DFT results

ordered W$_{0.5}$Mo$_{0.5}$N (P$\bar{6}$m2, No. 187) was studied in PBE (remark: doubtful: it includes the strain energy of another functional's geometry), where its E$_{form}$ equals -0.2 eV per atom.

A Bi substitutional on Nb (site 1 of 2) in ordered NbW$_{0.5}$Mo$_{0.5}$S$_{4}$ (Pmm2, No. 25) (25% Bi substitution) was studied in GFN1-xTB (tight binding) (remark: doubtful: it relaxed to a cell whose proportions differ from the given one's by over 8%), where its density of states within about 0.4 eV of the Fermi energy equals 0.648 states/eV per atom.

SnSi$_{5}$Ge$_{6}$ (Cm, No. 8) was studied in GFN1-xTB (tight binding), where its harmonic average of the effective mass of holes over crystal directions equals 0.163 mₑ.

Within PBE, a (11$\bar{2}$0)-oriented surface of strontium disilicide (SrSi$_{2}$) (P$\bar{3}$m1, No. 164) (7.9 Å thick film) (remark: doubtful) is found to have a density of states within about 0.2 eV of the Fermi energy of 0.335 states/eV per atom.

ordered In$_{0.375}$Ga$_{0.375}$Al$_{0.25}$As (Pm, No. 6) was studied in PBEsol, where its atomic volume equals 25 Å³/atom.

NiAs-type vanadium phosphide (10$\bar{1}$0) (8.0 Å thick film) was studied in PBEsol, where its surface energy σ equals 1.9 J m-2.

Within HSE06@PBE, a 2D form of 3R-molybdenum disulfide (2L) (remark: doubtful) is found to have an ionisation energy of 5.5 eV. Measurements on MoS2 (2H monolayer, P63/mmc) find an ionisation energy of 6.02 eV (monolayer, UPS).

Within PW91, a (001) slab of manganese(II) oxide (MnO) (ca. 11 Å thick, outermost manganese exchanged for iron) is found to have a net spin moment of 2.1 μB per atom.

A sheet of VReS4 was studied in LDA, where its electron affinity χ equals 4.5 eV.

MnP-type platinum silicide (001) (11.8 Å thick film) was studied in PW91, where its density of states within about 0.2 eV of the Fermi energy equals 0.279 states/eV per atom.

Within PET-OMat-S (machine-learned potential), ordered InP$_{0.8}$Sb$_{0.2}$ (100) (I$\bar{4}$m2, No. 119) (6.4 Å thick film) is found to have a surface energy σ of 0.5 J m-2.

Within SCAN, Co$_{3}$NiSiGe (Pm, No. 6) (remark: doubtful: it includes the strain energy of another functional's geometry) is found to have an energy relative to the composition-weighted average of Co$_{3}$NiGe$_{2}$ and Co$_{3}$NiSi$_{2}$ in their Pm forms of 11.06 meV/atom.

LuAlGa$_{2}$O$_{6}$ (Cm, No. 8) was studied in PBE, where its energy relative to the composition-weighted average of LuGa$_{3}$O$_{6}$ and LuAl$_{3}$O$_{6}$ in their Cm forms equals 8.311 meV/atom.

Within PBEsol, a substitutional Pb dopant in niobium (Nb) (1 out of 32) is found to have a density of states within about 0.4 eV of the Fermi energy of 1.252 states/eV per atom.

Ta12Ga3Ge (Fm-3) was studied in MACE-MPA-0 (machine-learned potential), where its atomic volume equals 17 Å³/atom.

YNbO4 (P2/c) was studied in HSE06, where its calculated energy band gap equals 4.9 eV. When YNbO4 (C2/c) is measured, the band gap is 4.1 eV (powder, absorption edge and luminescence excitation).

FeNi (Pm-3m) was studied in PBEsol, where its net spin moment equals 1.7 μB per atom. Experimentally, Fe0.5Ni0.5 (alloy, Fm-3m) has a saturation moment per atom of 1.56 μB (single crystal, 300 K, disordered, volume magnetization).

bct silicon (I4/mmm, No. 139) was studied in PBEsol, where its c$_{44}$ equals 50.89 GPa.

Within LDA, the (0001) surface of alpha-quartz BeF2 (P3121) (7.0 Å film) is found to have an electron affinity χ of 2.5 eV.

monoclinic copper(II) fluoride (010) (P2$_{1}$/c, No. 14) (7.0 Å thick film) was studied in PBE (remark: doubtful), where its density of states within about 0.2 eV of the Fermi energy equals 1.271 states/eV per atom.

Within rSCAN, the neutral C vacancy in Nb$_{2}$CAs MAX phase (32-atom supercell, elemental reference states) (remark: doubtful: it includes the strain energy of another functional's geometry) is found to have a ΔE$_{f}$ of 1.9 eV.

The (100) surface of α-cristobalite SiO2 (P41212) (7.5 Å film) was studied in PBEsol, where its surface energy σ equals 0.5 J m-2. When SiO2 (phase not stated) is measured, the mean surface energy is 0.3 J/m².

A-type lutetium oxide (0001) (P$\bar{3}$m1, No. 164) (17.2 Å thick film) was studied in PBE, where its ionisation energy equals 6.4 eV.

HfWO4 (Cmmm) (under -1% of biaxial strain in the (001) plane ({001} on the underlying tetragonal axes)) was studied in PBE, where its unit cell dimension a equals 6.759 Å, its b-axis lattice constant equals 6.931 Å and its c lattice constant equals 3.104 Å.

A Cd substitutional on Ga (site 1 of 2) in In$_{2}$GaN$_{3}$ (P3m1, No. 156) (1 out of 6) was studied in PBE (remark: doubtful: it includes the strain energy of another functional's geometry), where its energy of substitution equals 2.6 eV.

Within r²SCAN+rVV10, a neutral O vacancy (site 2 of 2) in Sc2GaAlO6 (R3) (40-atom cell, from the pure elements) is found to have a ΔE$_{f}$ of 6.7 eV.

ordered Ge$_{0.5}$SiSn$_{0.5}$C (Cm, No. 8) was studied in PBE, where its minimum interatomic distance equals 1.899 Å.

Within PBE, ordered SrTi$_{0.5}$Zr$_{0.5}$O$_{3}$ (P4/mmm, No. 123) is found to have an atomic volume of 13 Å³/atom.

Y2Pt2BiSb (R3m) was studied in PBE, where its unit cell dimension a equals 4.722 Å, its c lattice constant equals 23.16 Å, its ρ equals 10.01 g/cc, its average nearest-neighbor distance equals 2.858 Å and its minimum interatomic distance equals 2.829 Å.

Within PBE, Sc$_{2}$AlN$_{3}$ (10$\bar{1}$0) (P$\bar{3}$m1, No. 164) (5.4 Å thick film) is found to have an average nearest-neighbor distance of 1.941 Å, a film thickness measured between the outermost atomic centers of 4.743 Å and a minimum interatomic distance of 1.818 Å.

antimony selenide (Sb$_{2}$Se$_{3}$) (Pnma, No. 62) was studied in LDA, where its electron effective mass m* equals 0.16 mₑ. In experiments on Sb2Se3 (Pnma), the electron mass is 2.2 m_e.

Within AM05, ordered Ga$_{0.8}$Al$_{0.2}$P (11$\bar{2}$0) (R3m, No. 160) (7.7 Å thick film) is found to have an electron affinity χ of 4.2 eV.